Calculated properties

* tetradymite Bi2Te2S, +1.12% shear strain between [1-100] and [0001]: rVV10 (remark: doubtful: the gap is so narrow that the bands may be crossed or inverted) calculated smallest direct gap 0.144 eV [measured: unstrained Bi2Te2S (R-3m): band gap 0.22 eV (polycrystal, from the Seebeck coefficient against temperature)]
* sodium selenide [Fdd2, No. 43]: r2SCAN meta-GGA (remark: without LO-TO splitting) highest zone-center phonon 220 cm-1
* V2MoWO10 [P-4, No. 81]: DFT (PBEsol) (remark: not the ground state) magnetic moment 0.1 μB/atom
* LaRhP [P63/mmc, No. 194]: DFT (PBEsol) (remark: doubtful: the average over energy may be far from the value at the Fermi level itself, and can even change the other way) density of states within about 0.2 eV of the Fermi level 0.871 states/eV per atom
* Co4Al3Ge [Pmmm, No. 47]: HSE06 hybrid DFT (remark: doubtful) formation energy -0.4 eV/atom
* CdY2PbO6 [R3]: HSE06 hybrid DFT (remark: without LO-TO splitting) highest zone-center phonon 584 cm-1
* SrZrSe2 [P63/mmc, No. 194]: r2SCAN meta-GGA density 5.679 g/cm³, mean distance to the nearest neighbour 2.868 Å, lattice constant a 3.891 Å, lattice constant c 15.02 Å, mean distance from the Sr site to its 6 nearest neighbours 3.059 Å
* CdGePAs [R3m, No. 160]: DFT (PBEsol) lowest optical phonon at the zone centre (negative if imaginary) 51.26 cm⁻¹
* Mo2Ti3Mn [R-3m, No. 166]: SevenNet-l3i5 (machine-learned potential) lowest optical phonon at the zone centre (negative if imaginary) 84.03 cm⁻¹
* TaCo2As2 [P-3m1, No. 164], on the lattice of TaCo2P2: PET-OMat-S (machine-learned potential) lowest optical phonon at the zone centre (negative if imaginary) 153.2 cm⁻¹
* CuAg3In2 [P1]: DFT (PBEsol) bulk modulus 100 GPa
* ordered SiSe0.5S1.5 [P-3m1, No. 164]: DFT-LDA hole mass (harmonic mean over directions) 0.469 m_e, shear modulus (Hill average) 31.15 GPa, Young's modulus (Hill average) 75.78 GPa, elastic constant C11 197.4 GPa, elastic constant C12 44.21 GPa, elastic constant C13 9.61 GPa
* BeZnGe2N4 [I-4, No. 82]: DFT (PBEsol) electron effective mass 0.25 m_e
* Na2SiP2 [Ibam]: MACE-MPA-0 (machine-learned potential) formation energy -0.4 eV/atom
* Zn2Hg4Se3S3 [P1, No. 1]: PET-OMAD-S (machine-learned potential) (remark: without LO-TO splitting) highest zone-center phonon 305 cm-1
* Cr6AlGe [Pm-3, No. 200]: DFT-LDA calculated band gap 0.0 eV
* SrPt5 [P6/mmm, No. 191], +1.2% biaxial strain in the (10-10) plane: r2SCAN meta-GGA calculated band gap 0.0 eV
* ordered NbAs0.25P0.75 [Pmm2, No. 25], -4.5% biaxial strain in the (001) plane, other dimensions held: HSE06 hybrid DFT density of states within about 0.2 eV of the Fermi level 0.105 states/eV per atom, energy relative to the unstrained cell 115.6 meV/atom, mean in-plane stress, positive in tension -28.31 GPa
* Ba2Cu2CoO2Se2 [I4/mmm, No. 139]: DFT (PBEsol) lowest optical phonon at the zone centre (negative if imaginary) 60.98 cm⁻¹
* ordered CdS0.6Se0.4 [I-4m2, No. 119], -2% uniaxial strain along [001]: r2SCAN meta-GGA (remark: without LO-TO splitting) highest zone-center phonon 277 cm-1
* In3P2Sb [I-4m2, No. 119], at 3 GPa: HSE06 hybrid DFT calculated smallest direct gap 0.858 eV
* TaNbCo3Cu [R3m, No. 160], +3% biaxial strain in the (0001) plane, other dimensions held: r2SCAN meta-GGA lowest optical phonon at the zone centre (negative if imaginary) -85.86 cm⁻¹
* YBiOS2 [Ima2]: SevenNet-0 (machine-learned potential) formation energy -1.6 eV/atom
* Y2TeSe3 [P-4m2]: optPBE-vdW density of states within about 0.4 eV of the Fermi level 0.179 states/eV per atom, energy of mixing from YTe2 and YSe2 in the P4/nmm structure 13.27 meV/atom